Simulation summary

ordered Ge0.5Si0.5O2 in No. 82 by revTPSS → theoretical minimum direct band gap 5.228 eV
In2GaAlSb4 in No. 25 by DFT-PBE → energy relative to the Pm ordering 3.535 meV/atom
Al6P2NAs3 in No. 157 by DFT-PBE → lowest ω_opt(Γ) (< 0 if imaginary) 95.79 cm-1
wurtzite Si0.5Ge0.5 in No. 186 by DFT-PBE → electron effective mass m* 0.13 m0
LaYSc2O6 in No. 155 by DFT-PBE → hole conductivity effective mass (directional harmonic mean) 0.826 m0
ScAlO3 in No. 12 by SevenNet-0 (machine-learned potential) → lowest ω_opt(Γ) (< 0 if imaginary) 119.7 cm-1
In2GeSiO7 in Cm, +3.6% biaxial strain in the (001) plane, other dimensions held by PBE+D3 (remark: doubtful) → hole conductivity effective mass (directional harmonic mean) 1.640 m0
LiAlTe2 in No. 122 by PET-OMat-S+D3(BJ) (machine-learned potential) → lowest ω_opt(Γ) (< 0 if imaginary) 48.23 cm-1
HgGaSn2O6 in No. 146, biaxially strained by +1% in the (0001) plane by DFT-PBEsol → lattice strain perpendicular to the (0001) planes -1.078 %
C, ultrathin sheet, +1.2% in-plane biaxial strain by GFN1-xTB (tight binding) → E_strained − E_unstrained 10.93 meV/atom, average in-plane stress (tensile positive) 5.423 N/m
m-Ni4B3 by MACE-MPA-0 (machine-learned potential) → volume per atom 8.4 Å³ per atom; vs observed: volume = 8.52 Å³/atom (diffraction)
NbSSe, ultrathin sheet, +1.5% in-plane uniaxial strain perpendicular to the shortest lattice vector by CHGNet 0.3.0 (machine-learned potential) → E_strained − E_unstrained 0.640 meV/atom, in-plane uniaxial stress (+ tensile, − compressive) 0.412 N/m
ordered InP0.25As0.75 in No. 215 by DFT-r2SCAN (remark: without LO-TO splitting) → highest optical phonon frequency at Γ 297 cm-1
KVW2O9 in No. 65 by PBE+U → volume per atom 14.0 Å³ per atom
RbAu3O2 in No. 164 by DFT-PBE → hole conductivity effective mass (directional harmonic mean) 0.637 m0, C11 20.76 GPa, C12 12.55 GPa, C13 4.61 GPa, C33 9.38 GPa
ordered Na0.5Li0.5S in No. 194, biaxially strained by +0.75% in the (0001) plane by SevenNet-l3i5+D3(BJ) (machine-learned potential) → volume per atom 18.6 Å³ per atom
TiWO5 in No. 31 by PET-OMat-S (machine-learned potential) → shear modulus (VRH average) 60.41 GPa, VRH-averaged elastic modulus E 160.8 GPa
AgInBi2 in No. 12, with the lattice vectors of AgInSn2 by DFT-PBE → theoretical band-gap energy 0.00 eV
ordered GaSe0.25S0.75, ultrathin sheet, +0.8% in-plane uniaxial strain perpendicular to the shortest lattice vector by DFT-PBEsol → electron effective mass m* 0.20 m0
Al2Zr2O7 in No. 12, at 4 GPa by MS2 → theoretical band-gap energy 3.83 eV
Ca2CeWS6 in No. 123 by SevenNet-0 (machine-learned potential) → lowest ω_opt(Γ) (< 0 if imaginary) -133.6 cm-1
CuAl3 in No. 166 by DFT-PBE (remark: doubtful) → average v_F 10.17 10⁵ m/s
Ga2Te3 in No. 9 by DFT-PBE → theoretical minimum direct band gap 0.745 eV
AuAlS2 in No. 123, biaxially strained by +0.5% in the (010) plane by rev-vdW-DF2 → volume per atom 17.6 Å³ per atom